Calculated properties

Q: What does GFN1-xTB (tight binding) give for 4H-Ge?
A: The volume is 24.4 Å³ per atom.
As measured, Ge (Fd-3m) has a volume of 22.64 Å³/atom (298 K, diffraction).

Q: What does PET-OMat-S (machine-learned potential) give for Sn3Ge3Si2 (P3m1) (at 1.5 GPa)?
A: The volume is 26.5 Å³ per atom.

Task: estimate the DFT (PBE) result for Ge2C (No. 156).
Answer: volume 15.4 Å³ per atom

Q: What does PET-OMat-S (machine-learned potential) give for tantalum titanium carbide (Ta3TiC4) (No. 12)?
A: The volume is 11.0 Å³ per atom.